- alpha-SbO2: PBE+D3 lattice constant a 5.498 Å, lattice constant b 4.856 Å, lattice constant c 11.856 Å; vs expt.: a = 5.456, b = 4.814, c = 11.787 Å (diffraction, on the paper's own axes)
- ilmenite FeTiO3 (R-3): r2SCAN+U calculated least direct gap 2.05 eV
- Cs2SO4 (Pnma): r2SCANh energy of formation -2.05 eV/atom; vs expt.: formation enthalpy = -1443 kJ/mol, or -2.137 eV/atom (orthorhombic)
- NaCl-type RbI, geometry from r2SCAN plus rVV10 nonlocal correlation: LC-ωPBE calculated least direct gap 9.77 eV; vs expt.: band gap = 6.3 eV (rock salt, mostly low-temperature values)
- Cd2Re2O7 (Fd-3m, No. 227): GGA-PBEsol energy of formation -1.39 eV/atom
- BaSm2Ti4O12 (Pm): revPBE+D3 lattice constant a 12.192 Å, lattice constant b 7.619 Å, lattice constant c 22.503 Å, cell angle β 90.37 degrees
- FeOCl (Pmmn): vdW-DF2 lattice constant a 3.485 Å, lattice constant b 3.697 Å, lattice constant c 8.064 Å; vs expt.: a = 3.79 Å (on the paper's own axes)
- LuPd3 (Pm-3m, No. 221): BEEF-vdW lattice constant a 4.123 Å; vs expt.: a = 4.036 Å (diffraction)
- Tl2TeI6 (P21/c): LAK lattice constant a 8.069 Å, lattice constant b 8.531 Å, lattice constant c 14.065 Å, cell angle β 124.38 degrees; vs expt.: a = 7.765, b = 8.174, c = 13.756 Å (X-ray powder diffraction, on the paper's own axes)
- antifluorite Be2B: r2SCAN+D3 elastic constant C33 277 GPa, elastic constant C44 147 GPa, elastic constant C66 147 GPa
- Cr3Si-type Mo3Al: HSE06+D3 lattice constant a 4.854 Å; vs expt.: a = 4.95 Å (A15)
- rock-salt LaTe (Fm-3m): r2SCAN+D4 volume 33.9 Å³/atom; vs expt.: volume = 32.91 Å³/atom (diffraction)